compound  space group  case  functional  remark  volume [Å³/atom]  measured
Mo3Au2  I4/mmm  -  r²SCAN+SOC  -  16.3  -
RbKIn2PbSn  Imm2  -  DFT-PBEsol  -  34.5  -
K3TaTe4  I-43m  -  PET-OMat-S (machine-learned potential)  -  40.4  -
ordered Mg0.75Zn0.25O  R-3m  +0.8% uniaxial strain along [1-100]  DFT-PBEsol  -  9.5  -
VCrIr3Co3  P-6m2  -  mBEEF  doubtful  12.3  -
SnO  P2_13  -  PET-OMat-S (machine-learned potential)  -  18.8  SnO (P4/nmm): volume 17.48 Å³/atom (diffraction)
2H-MoTe2  P6_3/mmc  +2% biaxial strain in the (0001) plane  r²SCAN+rVV10  -  26.5  unstrained MoTe2 (P63/mmc): volume 24.96 Å³/atom (diffraction)
AgZn2I5  P1  -  DFT-PBEsol  -  36.5  -
SrMgSn2Al  I-4m2  -  DFT-PBEsol  -  26.4  -
Hf2ZrCN  R3m  -  DFT (r2SCAN)  -  14.6  -
Ti4Pt4Pb3Si  Amm2  -  DFT-PBEsol  -  19.4  -
Ga3Al2N4P  Cm  +2% biaxial strain in the (010) plane  hybrid DFT (HSE06)  -  12.8  -
ordered AlP0.5Sb0.5  Cm  -  DFT (r2SCAN)  -  24.6  -
Hf2Pb  I4/mcm  -  DFT (LDA)  -  22.0  -
Ba2PdO4  Cmmm  -  B3LYP+SOC  -  19.9  -
anti-CdI2-type Ti2O  P-3m1  +1% uniaxial strain along [1-100]  OFR2  -  12.0  -
FeCo2AlC  P4/mmm  -  MACE-MPA-0 (machine-learned potential)  -  10.4  -
Ge4Se2STe  Cmmm  -  DFT (r2SCAN)  -  22.6  -
In4Al2AsBi5  P3m1  -  PET-MAD-S 1.6 (machine-learned potential)  -  34.5  -
LaCuOTe  P4/nmm  -  DFT (LDA)  -  19.0  -
ordered In0.75Ga0.25Te0.25S0.75  Pm  -  optB88-vdW  -  26.1  -
Nb2Si  I4/mcm  -  DFT (r2SCAN)  -  16.3  -
NbPd2  Immm  -  r²SCAN+rVV10  -  15.4  -
ordered HfS0.5SeTe0.5  P3m1  +0.75% uniaxial strain along [11-20]  HSE06+D3(BJ)  -  24.3  -
chalcopyrite-type ZnSnSb2  -  +0.75% biaxial strain in the (110) plane  DFT (r2SCAN)  -  31.9  -
SiBiSe3  P-31m  -  rVV10  -  28.3  -
ordered Ca3In0.5Ga0.5O  Fm-3m  at 2 GPa  DFT (r2SCAN)  -  21.6  -
CaHgI2  R-3m  -  PET-OMat-S (machine-learned potential)  -  48.6  -
ScRhGa  P-6m2  -  hybrid DFT (HSE06)  -  16.7  -
BeCdHgS3  P3m1  -  DFT-PBEsol  -  21.2  -
ordered LaRuGe0.5Si0.5  P4mm  at 4 GPa  DFT (r2SCAN)  -  20.8  -
CsRb2P  Fm-3m  -  PBEsol+D3(BJ)  -  33.1  -